Q: What does GGA-PBEsol give for Li2PdI6 (#139)?
A: The formation energy from the elements is -0.63 eV per atom.

Task: estimate the revPBE+D3(BJ) result for K4ZnPAs (#160).
Answer: formation energy from the elements -0.38 eV per atom

Q: What does PET-MAD-S 1.6 (machine-learned potential) give for PdAu3Sn2 (#12)?
A: The formation energy from the elements is -0.09 eV per atom.

Task: estimate the GGA-PBEsol result for ordered LiMg0.5Hg0.5 (#225).
Answer: formation energy from the elements -0.46 eV per atom

Q: What does r²SCAN give for alpha-NiS (P63/mmc)?
A: The formation energy from the elements is -0.37 eV per atom.
Experimentally, it has a formation enthalpy of -92.8 kJ/mol (NiAs type, 298 K).

Q: What does PBE+U give for Rb2Co6O7 (Pnnm)?
A: The formation energy from the elements is -1.30 eV per atom.

Q: What does PBEsol+D3(BJ) give for sodium peroxide (#123) (remark: doubtful: it includes the strain energy of another functional's geometry)?
A: The formation energy from the elements is -0.78 eV per atom.
When Na2O2 (P-62m) is measured, the formation enthalpy is -504.6 kJ/mol (298 K).

Task: estimate the WC result for CrW3C2N2 (#42) (remark: doubtful: it includes the strain energy of another functional's geometry).
Answer: formation energy from the elements -0.36 eV per atom

Task: estimate the GGA-PBEsol result for Li2VO2 (#12).
Answer: formation energy from the elements -1.80 eV per atom

Q: What does r²SCAN give for Cr2NiO3 (#164)?
A: The formation energy from the elements is -1.42 eV per atom.

Task: estimate the GGA-PBEsol result for LiCAF (#163).
Answer: formation energy from the elements -3.61 eV per atom

Q: What does GGA-PBE give for ordered Zr0.5Ti0.5Se2 (#164) (remark: doubtful: it includes the strain energy of another functional's geometry)?
A: The formation energy from the elements is -1.19 eV per atom.

Q: What does GGA-PBEsol give for CoInNi (P3m1)?
A: The formation energy from the elements is 0.36 eV per atom.

Task: estimate the PBE+D4 result for a two-dimensional (2D) nanosheet of aluminum telluride.
Answer: formation energy from the elements -0.30 eV per atom

Task: estimate the LDA result for ordered Sn0.125Si0.875C (#6) (remark: doubtful: it includes the strain energy of another functional's geometry).
Answer: formation energy from the elements -0.07 eV per atom

Q: What does GGA-PBEsol give for Ga2AlP2Sb (#156)?
A: The formation energy from the elements is -0.29 eV per atom.

Q: What does PBE+U give for MnCu2SiO5 (#129)?
A: The formation energy from the elements is -1.83 eV per atom.

Q: What does PET-OMat-S (machine-learned potential) give for MoAl3 (P4/mmm)?
A: The formation energy from the elements is -0.02 eV per atom.

Task: estimate the optB88-vdW result for Pb2GaSbO6 (#123).
Answer: formation energy from the elements -1.59 eV per atom

Q: What does SCAN give for Mg6SnZnSe8 (#12) (remark: doubtful: it includes the strain energy of another functional's geometry)?
A: The formation energy from the elements is -1.13 eV per atom.

Task: estimate the PET-OMat-S (machine-learned potential) result for CsAu2Br3 (#63).
Answer: formation energy from the elements -0.72 eV per atom

Task: estimate the PET-OMat-S (machine-learned potential) result for L12 yttrium trialuminide (#221).
Answer: formation energy from the elements -0.41 eV per atom
Measurements on YAl3 (P63/mmc) find a formation enthalpy of -185.6 kJ/mol (Calvet calorimetry).

Q: What does GGA-PBE give for ordered Sn0.2Si0.3Ge0.5 (#119)?
A: The formation energy from the elements is 0.09 eV per atom.

Task: estimate the LDA result for Ba2CaNb3O9 (#65) (remark: doubtful: it includes the strain energy of another functional's geometry).
Answer: formation energy from the elements -3.35 eV per atom